{"formula": "CsCl-type RbI", "sg": "Pm-3m", "case": "-2% biaxial strain in the (001) plane", "xc": "RPBE", "volume [A^3/atom]": 48.9, "observed": "unstrained RbI (Fm-3m): volume = 49.47 Å³/atom (diffraction)"}
{"formula": "Zn2AsI", "sg": "P-6m2", "case": "at 0.5 GPa", "xc": "revPBE", "volume [A^3/atom]": 23.7}
{"formula": "SrPtBi", "sg": "P-6m2", "case": "at 2 GPa", "xc": "r2SCAN", "volume [A^3/atom]": 26.9}
{"formula": "SnGeSi4", "sg": "P3m1", "case": "+0.75% uniaxial strain along [1-100]", "xc": "PBE", "volume [A^3/atom]": 23.4}
{"formula": "ordered In0.5Ga0.5Se", "sg": "P-6m2", "xc": "PBE+D3(BJ)", "volume [A^3/atom]": 26.8}
{"formula": "omega-Nb", "sg": "P6/mmm", "xc": "PBEsol", "volume [A^3/atom]": 17.8, "observed": "Nb (Im-3m): volume = 18.56 Å³/atom (diffraction)"}
{"formula": "HfVSi2", "sg": "Pmmm", "xc": "PBE", "volume [A^3/atom]": 15.3}
{"formula": "TiNb3Li4", "sg": "Im-3m", "xc": "r2SCAN", "volume [A^3/atom]": 15.3}
{"formula": "fluorite-type CoSi2", "case": "+1% uniaxial strain along [111]", "xc": "PBE", "volume [A^3/atom]": 12.9, "observed": "unstrained CoSi2 (Fm-3m): volume = 12.87 Å³/atom (diffraction)"}
{"formula": "B3 AgCl", "xc": "rSCAN", "volume [A^3/atom]": 26.8, "observed": "AgCl (Fm-3m): volume = 21.33 Å³/atom (diffraction)"}
{"formula": "InScZnO4", "sg": "R3m", "xc": "SevenNet-l3i5 (machine-learned potential)", "volume [A^3/atom]": 13.1}
{"formula": "ordered AlP0.5As0.5", "sg": "R3m", "case": "-2.4% biaxial strain in the (0001) plane", "xc": "PET-OMat-S+D3(BJ) (machine-learned potential)", "volume [A^3/atom]": 20.7}
{"formula": "cubic KCdF3", "sg": "Pm-3m", "case": "at 6 GPa", "xc": "r2SCAN", "volume [A^3/atom]": 15.6, "observed": "KCdF3 (Pnma) at ambient pressure: volume = 16.13 Å³/atom (diffraction)"}
{"formula": "FeSi-type RuSi", "sg": "P213", "xc": "LAK", "volume [A^3/atom]": 13.3}
{"formula": "TiAl", "sg": "P-6m2", "xc": "PBE", "volume [A^3/atom]": 16.7}
{"formula": "hcp Ir", "sg": "P63/mmc", "xc": "TPSS", "volume [A^3/atom]": 14.4, "observed": "Ir (Fm-3m): volume = 14.15 Å³/atom (diffraction)"}
{"formula": "Sr3NCl3", "sg": "Pm-3m", "xc": "PBEsol", "volume [A^3/atom]": 25.9}
{"formula": "sinoite (Si2N2O)", "case": "at 10 GPa", "xc": "PBEsol", "volume [A^3/atom]": 10.9, "observed": "Si2N2O (Cmc21) at ambient pressure: volume = 11.81 Å³/atom (diffraction)"}
{"formula": "NbAs", "sg": "I41md", "xc": "PET-OMat-S (machine-learned potential)", "volume [A^3/atom]": 17.9, "observed": "volume = 17.39 Å³/atom (diffraction)"}
{"formula": "Nb2CSi", "sg": "Pmmn", "case": "at 3 GPa", "xc": "MACE-MPA-0 (machine-learned potential)", "volume [A^3/atom]": 13.8}
{"formula": "ordered CuGa0.5Al1.5", "sg": "Pmmm", "xc": "PBE+D3(BJ)", "volume [A^3/atom]": 15.8}
{"formula": "Sb7Br3", "sg": "C2/m", "xc": "PBE+D3(BJ)", "volume [A^3/atom]": 30.0}
{"formula": "Co3Cu3Sn2", "sg": "Amm2", "case": "-3% biaxial strain in the (001) plane", "xc": "SevenNet-l3i5 (machine-learned potential)", "volume [A^3/atom]": 13.3}
{"formula": "CdTiO3", "sg": "R-3c", "xc": "SevenNet-0 (machine-learned potential)", "volume [A^3/atom]": 11.5, "observed": "CdTiO3 (Pna21): volume = 11.03 Å³/atom (diffraction)"}